Calculated properties

## Cd2MgO3 [P3m1, #156]
CHGNet 0.3.0 (machine-learned potential) results
compression modulus: 88 GPa

## fluorite-type CoSi2 [Fm-3m, #225], (001) plane strained biaxially by +1.6%
DFT (PBEsol) results
DOS near EF (about ±0.2 eV): 0.346 states/eV per atom
average vF: 7.344 10⁵ m/s
strain energy: 4.224 meV/atom
mean biaxial stress (tension positive): 3.442 GPa

## AlGa2InO6 [Cm, #8]
HSE06@PBE results
calculated lowest direct bandgap: 3.810 eV

## tetragonal spinel NbZnLiO4, under biaxial strain of +1% in the (100) plane, other dimensions fixed
DFT (PBE) results
calculated band gap Eg: 2.9 eV

## NbTaN2 [P4/mmm, #123]
SevenNet-l3i5 (machine-learned potential) results
formation energy per atom: -0.9 eV/atom

## GaTe, isolated sheet
r²SCAN+D3(BJ) results
electron affinity: 3.7 eV

## CdZn3SSe3 [R3m]
DFT-LDA results
remark: doubtful
direction-averaged optical dielectric constant: 7.358
long-wavelength index of refraction (isotropic average): 2.712

## SnSi11 [P-4m2, #115], (001) plane strained biaxially by +2%
GFN1-xTB (tight binding) results
strain energy: 6.605 meV/atom
mean biaxial stress (tension positive): 2.272 GPa

## AgGaAl [R-3m]
RPBE results
DOS near EF (about ±0.2 eV): 0.312 states/eV per atom

## In4AsP3 [P-43m, #215]
PBE+D3(BJ) results
calculated lowest direct bandgap: 0.293 eV

## Sn3Ge2SiN8 [Pm, #6], -0.75% strain applied along the [100] axis
DFT (PBE) results
V/N: 14 Å^3/atom

## Ge2Si3 [R-3m]
DFT (PBE) results
me*: 0.27 mₑ

## CaCd2As2 [P-3m1], -1.5% biaxial strain in the (0001) plane
PBEsol+D3(BJ) results
V/N: 22 Å^3/atom
lab value: unstrained CaCd2As2 (P-3m1): volume 23.99 Å³/atom (diffraction)

## jadeite (NaAlSi2O6) [C2/c], +1.5% biaxial strain in the (001) plane
DFT (PBE) results
hole eff. mass (directional harmonic avg.): 2.593 mₑ
strain energy: 3.082 meV/atom
mean biaxial stress (tension positive): 3.313 GPa

## alpha-GeTe [R3m, #160], (10-10) plane strained biaxially by -1.6%
DFT (PBEsol) results
remark: doubtful
distance from tellurium to the furthest atom in its first coordination sphere: 3.118 Å
out-of-plane strain ε⊥ for the (10-10) orientation: 2.266 %

## In4AlAs5 [R3m]
DFT (PBEsol) results
remark: without LO-TO splitting
highest Γ-point phonon frequency: 349 1/cm